Calculated properties

Formula  Symmetry  Case  Method  Remark  Result  observed
Hf4BN3  Cmcm  -  r2SCAN meta-GGA  -  volume 11.9 Å³ per atom  -
NaBaIrH$_6$  F$\bar{4}$3m  -  r2SCAN meta-GGA  -  binding energy of a hydrogen-like donor 166.57 meV; orbital radius of a hydrogen-like donor 5.3 Å; static permittivity that screens a point charge 9.3  -
KTbS$_2$  R$\bar{3}$m  -  HSE06 hybrid DFT  4f levels left out  calculated least direct gap 3.91 eV  -
K$_2$Sb$_4$S$_7$  C2/c  (1 1 $\bar{1}$) surface plane  r2SCAN+rVV10  -  surface energy 0.35 J/m²  -
ordered LaTe$_{0.25}$S$_{0.75}$  R$\bar{3}$m  (01$\bar{1}$5) surface plane  DFT-LDA  -  surface energy 0.94 J/m²  -
CrTi15N16  Im-3m  -  DFT (PBEsol)  -  largest atomic moment 1.70 μB; magnetisation 0.00 T; size of the spin polarisation at Fermi level 0.00 %; lead of parallel spins over the best other order -14 meV per magnetic atom  -
MgWRu$_2$  Fm$\bar{3}$m  -  r2SCAN meta-GGA  -  shear modulus 127 GPa; Young's modulus 326 GPa  -
Ag2ZnIn2S5  Cm  Cu on Zn's site  r2SCAN, against HSE06's band edges  -  defect's deepest level, from the nearer band edge 0.52 eV; defect's acceptor level, above the valence-band top 0.73 eV; defect's classical barrier to capture 0.67 eV; peak energy of the acceptor's emission 0.59 eV  -
Ag$_{16}$Zn$_8$CoSn$_7$Te$_8$S$_{24}$  Cm  -  r2SCAN+rVV10  -  density 5.31 g/cm³; energy above competing phases 95 meV/atom; cohesive energy 3.30 eV/atom; states at Fermi level 0.17 per eV per atom  -
Y$_3$PtAg$_2$  P4/mmm  (1 1 0) surface plane  r2SCAN meta-GGA  -  surface energy 1.07 J/m²  -
SrZrO$_3$  Cmcm  (0 0 1) surface plane  r2SCAN meta-GGA  -  surface energy 1.21 J/m²  -
double perovskite Ba$_2$ZnWO$_6$  -  (1 1 1) surface plane  r2SCAN+rVV10  -  surface energy 1.20 J/m²  -
Li$_4$Fe$_3$Cr$_3$Sb$_2$O$_{16}$  Cm  -  HSE06 hybrid DFT  -  calculated least direct gap 3.14 eV  -
CrVO$_3$  R3c  -  r2SCAN+U  the magnetic order is undecided  net magnetic moment 0.00 μB per atom  -
ordered ZnSe$_{0.25}$S$_{0.75}$  P$\bar{4}$3m  -  a hybrid's calculation of manganese's light (HSE06 ΔSCF on r2SCAN+U's structure, scaled to measurement)  -  energy of Mn²⁺'s emission 2.09 eV  -
chalcostibite CuSbS$_2$  -  -  r2SCAN+D4  -  density 5.04 g/cm³; energy above competing phases 3 meV/atom  density 4.98 g/cm³ (orthorhombic)